## half-Heusler TbNiSb (F-43m)
r2SCAN meta-GGA results
magnetic moment: 2.00 μB/atom

## HfTaGe2Si2 (C2, no. 5)
MACE-MPA-0 (machine-learned potential) results
volume: 16.0 Å³/atom

## B2 YZn
WC results
formation energy: -0.37 eV/atom
experiment: formation enthalpy = -89.7 kJ/mol (give or take 0.023, extrapolated from higher temperatures, at 298 K, from the vapour pressure of zinc)

## Ga2Se2Te (R3m, no. 160)
DFT-LDA results
volume: 22.5 Å³/atom
experiment: Ga2Se2Te (I41md): volume = 28.26 Å³/atom (diffraction)

## Ge3Si (P3m1, no. 156), -1.5% (0001) biaxial strain
Tersoff (force field) results
energy relative to the unstrained cell: 6.104 meV/atom
mean in-plane stress, positive in tension: -3.032 GPa

## Hf2GeSiO8 (Pmmm)
PET-OMAD-S (machine-learned potential) results
volume: 10.7 Å³/atom

## alpha-Zn3V2O8
r2SCAN meta-GGA results
volume: 11.1 Å³/atom

## SnSi7 (Cm, no. 8)
HSE06 hybrid DFT results
remark: doubtful: the step to a band edge, which was taken from another method's bands, may not hold here
calculated smallest direct gap: 1.070 eV